Computed values

TaVIr6Al4 (I4/mmm) | PBEsol+DMFT | max. long-lived d moment (PM state): 0.579 μ_B | largest instantaneous d-electron local moment: 1.958 μ_B | mass enhancement m*/m: 1.286
lanthanum cobalt silicide (La2CoSi) (R3m, rhombohedral) | r²SCAN+rVV10 | enthalpy of formation: -0.42 eV atom⁻¹
molybdenum silicide (Mo2Si) (I4/mcm, tetragonal) | LDA | density of states within about 0.2 eV of the Fermi energy: 0.784 states/eV per atom
chalcopyrite CuGaTe2 (I-42d) | HSE06 (remark: without LO-TO splitting) | highest-frequency Γ mode without LO–TO splitting: 209 cm^-1
wurtzite ZnO (P63mc) | PBEsol | minimum optical phonon frequency ω_min at the Γ point (imaginary modes negative): 88.53 cm^-1 | κl,avg (300 K): 46.84 W/m·K | κL (⊥ c, 300 K): 45.04 W/m·K | c-axis κ_lat at 300 K: 50.43 W/m·K | orientation-averaged phonon thermal conductivity at 300 K for isotopically pure material: 51.83 W/m·K [lab value: thermal conductivity 54 W/(m K) (hexagonal, 300 K, mean over crystal axes), thermal conductivity 60 W/(m K) (wurtzite, in the basal plane), thermal conductivity 54 W/(m K) (single crystal, along c, 300 K)]
calcium copper bismuth arsenide (Ca2Cu2BiAs) (P-6m2, hexagonal) | mBEEF | density of states within about 0.2 eV of the Fermi energy: 0.187 states/eV per atom
Rh-Cu-Al compound RhCuAl2 (P4/mmm, tetragonal) | PBEsol | average volume per atom: 13.0 Å³/atom
ordered Mg0.25Cd0.25Hg0.5S (Cm, monoclinic) | MACE-MPA-0 (machine-learned potential) | enthalpy of formation: -0.58 eV atom⁻¹
Ta-Cu compound Ta2Cu (I4/mmm, tetragonal) | N12 (remark: without LO-TO splitting) | highest-frequency Γ mode without LO–TO splitting: 203 cm^-1
Hf-Ag-Au-Zn compound Hf3Ag2AuZn6 (Immm, orthorhombic) | PET-OMat-S (machine-learned potential) | average volume per atom: 16.8 Å³/atom
ordered Mg0.5Zn0.5MoN2 (P-3m1, trigonal) | EV93 | electron effective mass: 0.73 m0
rubidium calcium chloride (Rb2CaCl4) (I4/mmm, tetragonal) | vdW-DF-cx | enthalpy of formation: -2.59 eV atom⁻¹
W-Mo compound W5Mo (P4/mmm, tetragonal), same cell size and shape as Nb5Mo | r²SCAN | density of states within about 0.2 eV of the Fermi energy: 0.467 states/eV per atom | intraband plasma frequency ωp (isotropic average): 6.437 eV | intraband plasma energy for polarisation parallel to the basal plane: 6.474 eV | Drude ħω_p (c-axis component): 6.364 eV | ρ0λ averaged over transport directions: 10.19 10⁻¹⁶ Ω m² | bulk resistivity × MFP, basal plane: 10.19 10⁻¹⁶ Ω m²
aluminum niobate (I-4m2, tetragonal), (001) biaxial strain, ε∥ = +2%, ε⊥ = 0 | HSE06 | calculated minimum direct energy gap: 3.266 eV
W-Mo compound WMo5 (P-3m1, trigonal) | PBEsol | intrinsic resistivity at 300 K: 5.6 μΩ·cm
SrZnAsI (R-3m), on the lattice of CaZnAsI | HSE06+D3 (remark: without LO-TO splitting) | highest-frequency Γ mode without LO–TO splitting: 216 cm^-1
Au-Cu-Zn compound AuCuZn (P3m1, trigonal) | HSEsol | calculated band gap: 0.00 eV
HfOHI (R-3m, rhombohedral) | r²SCAN+D3(BJ) (remark: doubtful: two programs disagree under rVV10; without LO-TO splitting) | highest-frequency Γ mode without LO–TO splitting: 1277 cm^-1
In5GaAs2Sb4 (P3m1, trigonal) | PBEsol | compression modulus: 46 GPa
Sc2Cu3In2 (R-3m) | HSE12s | average volume per atom: 18.8 Å³/atom
Ti-V-Rh compound TiV2Rh9 (P-3m1, trigonal) | r²SCAN | minimum optical phonon frequency ω_min at the Γ point (imaginary modes negative): 98.28 cm^-1
EuAgSF (P4/nmm, tetragonal) | HSE12s | largest local magnetic moment (spin contribution): 6.894 μ_B
titanium vanadium silicide (Ti3VSi2) (Cmmm, orthorhombic) | SCAN | calculated band gap: 0.00 eV
GST124 (R3m, rhombohedral) | r²SCAN+rVV10 (remark: without LO-TO splitting) | highest-frequency Γ mode without LO–TO splitting: 186 cm^-1 [lab value: GeSb2Te4 (alloy, R-3m): highest zone-centre phonon 172.5 cm⁻¹ (film, Raman scattering at 633 nm)]
Nb-Fe-Co compound Nb10FeCo (I4/mmm, tetragonal) | r²SCAN+rVV10 | density of states within about 0.4 eV of the Fermi energy: 1.007 states/eV per atom | near-EF spin polarization: 10.94 % | largest local magnetic moment (spin contribution): 2.075 μ_B | mixing energy relative to Nb5Fe and Nb5Co in the P4/mmm structure: -22.20 meV atom⁻¹
hexagonal Mn3Ge (P63/mmc, hexagonal) | HISS | density of states within about 0.2 eV of the Fermi energy: 0.429 states/eV per atom | near-EF spin polarization: -57.55 % | largest local magnetic moment (spin contribution): 4.433 μ_B [lab value: ordered moment 2.4 μB (D0_19, for Mn, 77 K, composition Mn3.4Ge)]
copper thallium oxide (CuTlO2) (R-3m, rhombohedral) | HISS (remark: without LO-TO splitting) | highest-frequency Γ mode without LO–TO splitting: 664 cm^-1
Sn4HfS4Se6 (P3m1, trigonal) | MGGAC | calculated minimum direct energy gap: 1.859 eV
Na3CrH6 (R-3) | B3PW91 | largest local magnetic moment (spin contribution): 2.961 μ_B
Ti-Co-Ni-Zn compound TiCoNiZn (F222, orthorhombic) | PET-OMat-S (machine-learned potential) | maximum phonon frequency at Γ (simulation cell): 291.2 cm^-1
Cd4MgBeSe5Te (Cm, monoclinic) | PBEsol | isotropic aggregate VS: 1.785 km s⁻¹ | Debye temperature from elastic constants: 200.0 K
ordered Mg0.2Hg0.4Zn0.4Se (Imm2, orthorhombic) | PBEsol+D3(BJ)+U | average volume per atom: 24.7 Å³/atom